Calculated properties

formula	space group	case	method	remark	highest Γ-point phonon frequency [cm-1]	experimental value
Zr2CdC	P63/mmc	-	SevenNet-0 (machine-learned potential)	without LO-TO splitting	483	-
CuIn3Sb2Te2	P-4m2	-	PBEsol	without LO-TO splitting	181	-
ScIn2GaN4	C2/m	-1.5% (010) biaxial strain	PBEsol	without LO-TO splitting	615	-
Zr5Co	P4/mmm	-	PET-OMat-S (machine-learned potential)	without LO-TO splitting	189	-
ZnMoN2	P63/mmc	+1.5% (10-10) biaxial strain	PBEsol	without LO-TO splitting	706	-
COTe	R3m	-	HSE06+D3	without LO-TO splitting	2035	-
CaCu2Al	R-3m	-	PBEsol	without LO-TO splitting	342	-
KNa2H3	Immm	-	r2SCAN	without LO-TO splitting	958	-
Hf2FeRh	P4/mmm	-	PET-OMat-S (machine-learned potential)	without LO-TO splitting	195	-
ZrNbSb	I4/mmm	-	r2SCAN	without LO-TO splitting	242	-
1T-ZrTe2	P-3m1	ε_[11-20] = +1%, uniaxial	LDA	without LO-TO splitting	222	-
Nb2MoO8	P1	+0.8% biaxial strain in the (001) plane	PBEsol	without LO-TO splitting	943	-
Si4Ge3Sn	Pm	-	PET-OMat-S (machine-learned potential)	without LO-TO splitting	459	-
La2Rh4NiPdB2	I4/mmm	ε_[001] = +3%, uniaxial	MACE-MPA-0 (machine-learned potential)	without LO-TO splitting	524	-
PtAgCu	P3m1	-	PBEsol	without LO-TO splitting	228	-
Ga4P2AsSb	P3m1	-	PBEsol	without LO-TO splitting	354	-
Zn3PtSn8	Pm-3m	-	HISS	without LO-TO splitting	152	-
SrPtO3	Cmcm	-	GAM	without LO-TO splitting	522	-
Co2Si	Fm-3m	-1% (001) biaxial strain	PET-OMat-S (machine-learned potential)	without LO-TO splitting	427	-
GaBAs2	P3m1	+2.4% (0001) biaxial strain	PBEsol	without LO-TO splitting	618	-
Zr6WPt	I4/mmm	keeping the Nb6WPt lattice	PBEsol	without LO-TO splitting	243	-
BaO	P63/mmc	-	r2SCAN	without LO-TO splitting	252	BaO (Fm-3m): highest zone-centre phonon = 146 cm⁻¹ (infrared TO mode)
InAl3Sb4	Pmm2	-	r2SCAN	without LO-TO splitting	330	-
V2WSi2	P4/mbm	-	PBEsol	without LO-TO splitting	494	-
BaZrAs2O8	P-3m1	-	PBEsol0	without LO-TO splitting	1031	-
BiNbO4	Cmc21	(001) plane strained biaxially by +2%, remaining dimensions unchanged	r2SCAN	without LO-TO splitting	874	unstrained BiNbO4 (Pnna): highest zone-centre phonon = 894 cm⁻¹ (powder, Raman scattering at room temperature)
Ni5AuSn6	R-3	-1.5% biaxial strain in the (0001) plane	r2SCAN	without LO-TO splitting	247	-
Hf2AlC	R-3m	keeping the Hf2GaC lattice	HSE06	without LO-TO splitting	614	-
TaNbSiGe	Pmm2	-	PET-MAD-S 1.6 (machine-learned potential)	without LO-TO splitting	357	-
Ga3BP4	P-4m2	+1.5% (001) biaxial strain	GFN1-xTB (tight binding)	without LO-TO splitting	568	-
Ga3AlPAs3	Pmm2	-	MACE-MPA-0 (machine-learned potential)	without LO-TO splitting	392	-
RbCsPtC2	P3m1	-	LDA	without LO-TO splitting	1829	-